Simulation summary

At the PET-OMAD-S+D3(BJ) (machine-learned potential) level, NaLaTi2O6 (sodium lanthanum titanate) (P4/mmm) (uniaxially strained by -0.8% along [110]) shows a volume of 11.3 Å³/atom.
At the DFT (PBE) level, Ga3Al3AsP5 (P1) (at 2 GPa) shows a volume of 20.8 Å³/atom.
At the DFT (PBE) level, Pb4Se3S (Pm-3m) shows a volume of 29.4 Å³/atom.
According to r2SCAN meta-GGA, TiVSi4 (P2/c) (+2% uniaxial strain along [100]) has a volume of 13.3 Å³/atom.
At the MACE-MPA-0 (machine-learned potential) level, Li2PtOsO6 (R-3) (-2% (0001) biaxial strain) shows a volume of 10.1 Å³/atom.
At the DFT-LDA level, rock-salt InN (Fm-3m) shows a volume of 12.4 Å³/atom. In experiments on InN (P63mc), the volume is 15.39 Å³/atom (diffraction).
According to GFN1-xTB (tight binding), SnSiGe8C2 (Cm) (-1.6% biaxial strain in the (010) plane) has a volume of 19.9 Å³/atom.
At the DFT (PBE) level, PdInSn (P3m1) shows a volume of 22.1 Å³/atom.
According to SevenNet-l3i5 (machine-learned potential), AlTaN2O (C2/m) (+0.8% biaxial strain in the (001) plane) has a volume of 12.2 Å³/atom.
According to DFT (PBE), LaNdBi2 (R-3m) (-1.5% biaxial strain in the (0001) plane) has a volume of 35.6 Å³/atom.
According to rev-vdW-DF2, MoVSn2Se8 (P2/m) (pressure: 6 GPa) has a volume of 20.9 Å³/atom.
According to GFN1-xTB (tight binding), W4S3Se4Te (P3m1) has a volume of 18.1 Å³/atom.
At the PBE+D3(BJ) level, As2SbTe3 (P3m1) shows a volume of 27.4 Å³/atom.
At the PET-OMat-S (machine-learned potential) level, ScRuP (P-62m) shows a volume of 15.0 Å³/atom.
According to PET-OMAD-S (machine-learned potential), Nb2C (diniobium carbide) (P-3m1) (uniaxially strained by +1.5% along [11-20]) has a volume of 13.8 Å³/atom.
At the Vashishta (force field) level, α-quartz SiO2 (P3221) (+0.5% biaxial strain in the (0001) plane) shows a volume of 12.7 Å³/atom. As measured, unstrained SiO2 (P3221) has a volume of 12.55 Å³/atom (diffraction).
According to vdW-DF-cx, Li2Sr (Fd-3m) has a volume of 31.9 Å³/atom.
According to PET-OMat-S (machine-learned potential), SrSc2NbO6 (R32) (at 3 GPa) has a volume of 12.9 Å³/atom.
At the DFT (PBEsol) level, Cs2Sn2Cl3Br3 (P4mm) shows a volume of 36.3 Å³/atom.
At the DFT (PBEsol) level, CuCo2BiO4 (C2/m) (pressure: 15 GPa) shows a volume of 10.4 Å³/atom.
According to GFN1-xTB (tight binding), GaAl2As3 (P3m1) (+0.5% (0001) biaxial strain) has a volume of 22.6 Å³/atom.
At the PET-OMat-S+D3(BJ) (machine-learned potential) level, Li8PbO6 (R-3) shows a volume of 9.0 Å³/atom. Measurements on Li8PbO6 (R-3) find a volume of 9.24 Å³/atom (diffraction).
According to PET-OMat-S (machine-learned potential), HfSnS4 (Cmmm) (-2% (001) biaxial strain) has a volume of 22.8 Å³/atom.
At the r2SCAN+D3(BJ) level, WO3 (tungsten trioxide) (Cmcm) shows a volume of 15.9 Å³/atom. Experimentally, WO3 (P21/c) has a volume of 13.22 Å³/atom (diffraction).